LDA run on HfZrS₆ [Pm] finished: volume = 19.3 Å³/atom
MACE-MPA-0 (machine-learned potential) run on ZrW6 [Fmmm] finished: volume = 16.8 Å³/atom
PET-MAD-S 1.6 (machine-learned potential) run on InGa₄P₅ [Cm] finished: volume = 21.2 Å³/atom
PBE+D3(BJ) run on InAlPAs [P3m1] finished: volume = 24.0 Å³/atom
PBEsol run on CoFe [R-3m] finished: volume = 10.7 Å³/atom [experiment: CoFe (Pm-3m): volume 11.66 Å³/atom (diffraction)]
PET-MAD-S 1.6 (machine-learned potential) run on fluorite-type strontium difluoride finished: volume = 16.2 Å³/atom [experiment: volume 15.54 Å³/atom (diffraction)]
PBEsol run on ZrTaMo₂Si₈ [C222] finished: volume = 14.3 Å³/atom
SevenNet-0 (machine-learned potential) run on HfNb3O8 [C222] finished: volume = 13.5 Å³/atom
PET-OMat-S+D3(BJ) (machine-learned potential) run on Sb₄SeS₃Te₂ [Pm] finished: volume = 26.8 Å³/atom
PBEsol run on chalcopyrite ZnGeP2 [I-42d] finished: volume = 19.8 Å³/atom [experiment: volume 20.05 Å³/atom (diffraction)]
PET-MAD-S 1.6+D3(BJ) (machine-learned potential) run on BiSbBr₆ [C2] finished: volume = 34.2 Å³/atom
PET-OMat-S (machine-learned potential) run on TiCo5 [R32] finished: volume = 11.4 Å³/atom